First-principles data

* pyrite-type GeN2 (space group Pa-3), Br substituting for Ge, 1 in 8: r2SCAN calculated maximum bandgap in the neighbourhood of the Fermi energy 0.492 eV, calculated energy of the lowest unoccupied state relative to the highest occupied state 0.044 eV
* Mg2VO3 (space group Immm): r2SCAN calculated maximum bandgap in the neighbourhood of the Fermi energy 2.114 eV, calculated energy of the lowest unoccupied state relative to the highest occupied state 2.114 eV
* NaHf2VF11 (space group C2/m), O dopant on a F site (site 1 of 5), 1 out of 22: r²SCANh calculated maximum bandgap in the neighbourhood of the Fermi energy 3.045 eV, calculated energy of the lowest unoccupied state relative to the highest occupied state 0.190 eV, total magnetic moment per cell 5 μB, largest on-site spin moment 2.110 μB
* Ba2SrWO6 (space group C2/m), P dopant on an O site (5-fold site), 1 out of 24: HSE06 calculated maximum bandgap in the neighbourhood of the Fermi energy 1.437 eV, calculated energy of the lowest unoccupied state relative to the highest occupied state 1.437 eV, total magnetic moment per cell 1 μB, largest on-site spin moment 0.501 μB
* SrIn2SnO6 (space group R3), Ba dopant on a Sr site, 1 out of 4: HSE06 calculated maximum bandgap in the neighbourhood of the Fermi energy 2.839 eV, calculated energy of the lowest unoccupied state relative to the highest occupied state 2.839 eV
* karrooite (MgTi2O5) (space group Cmcm): DD-r²SCANH calculated maximum bandgap in the neighbourhood of the Fermi energy 5.208 eV, calculated energy of the lowest unoccupied state relative to the highest occupied state 5.208 eV; vs expt.: band gap = 3.6 eV (298 K)
* MgZn3Si2O8 (space group Imm2), neutral Si on the Zn site (4-fold site), 28-site supercell: evGW0@r²SCAN (remark: doubtful) calculated maximum bandgap in the neighbourhood of the Fermi energy 2.591 eV
* TiO2-II, Y dopant on a Ti site, 1 out of 8: HSE06 calculated maximum bandgap in the neighbourhood of the Fermi energy 2.809 eV, calculated energy of the lowest unoccupied state relative to the highest occupied state 0.799 eV, total magnetic moment per cell 1 μB, largest on-site spin moment 0.425 μB; vs expt.: TiO2 (Pbcn): band gap = 3.18 eV (powder, nanostructure, valence-loss EELS and UV-VIS diffuse reflectance)
* wolframite-type ScNbO4 (space group P2/c), In substituting for Sc, 1 in 4: HSE06 calculated maximum bandgap in the neighbourhood of the Fermi energy 5.132 eV, calculated energy of the lowest unoccupied state relative to the highest occupied state 5.132 eV; vs expt.: ScNbO4 (P2/c): optical gap = 4.8 eV (from a fit with excitons, not a Tauc plot, at room temperature, by diffuse reflectance, on a powder)
* Ca3VN3 (space group Cmcm), Pb dopant on a vanadium site, 1 out of 4: HISS calculated maximum bandgap in the neighbourhood of the Fermi energy 1.186 eV, calculated energy of the lowest unoccupied state relative to the highest occupied state 1.186 eV, total magnetic moment per cell 1 μB, largest on-site spin moment 0.644 μB
* Mg2SeI2, 2D sheet: HISS calculated maximum bandgap in the neighbourhood of the Fermi energy 3.990 eV, calculated energy of the lowest unoccupied state relative to the highest occupied state 3.990 eV
* LiF (space group I4/mmm), O substituting for F, under -1.6% of biaxial strain in the (001) plane, 25% O: r2SCAN calculated maximum bandgap in the neighbourhood of the Fermi energy 6.745 eV, calculated energy of the lowest unoccupied state relative to the highest occupied state 1.345 eV; vs expt.: undoped LiF (Fm-3m): band gap = 13.6 eV (direct)